Calculated properties

We ran EAM (force field) on hexagonal close-packed aluminium and found that its V/N is 17.0 Å³/atom. When Al (Fm-3m) is measured, the volume is 16.41 Å³/atom (diffraction).
When Li₈Se₃O (#221) is calculated with DFT (r2SCAN), the V/N is 15.1 Å³/atom.
When Zr₂CSn MAX phase (#194) (+1.5% biaxial strain in the (0001) plane) is calculated with SevenNet-0 (machine-learned potential), the V/N is 18.5 Å³/atom.
We ran DFT-PBE on ordered Ba₀.₅Ca₀.₅Sb₂ (#6) (+1.6% biaxial strain in the (001) plane) and found that its V/N is 33.3 Å³/atom.
When B2 ruthenium monoaluminide (-1.5% uniaxial strain along [001]) is calculated with DFT (LDA), the V/N is 12.9 Å³/atom. Experiment gives unstrained RuAl (Pm-3m) a volume of 13.39 Å³/atom (diffraction).
We ran DFT-PBE on Ru₂PbBaO₆ (#121) and found that its V/N is 13.0 Å³/atom.
When L10 CuAu is calculated with WC, the V/N is 14.3 Å³/atom. In the lab, it shows a volume of 14.39 Å³/atom (diffraction).
When ordered Ba₀.₅Sr₀.₅Zr₀.₅Ti₀.₅O₃ (#82) is calculated with SevenNet-l3i5 (machine-learned potential), the V/N is 13.8 Å³/atom.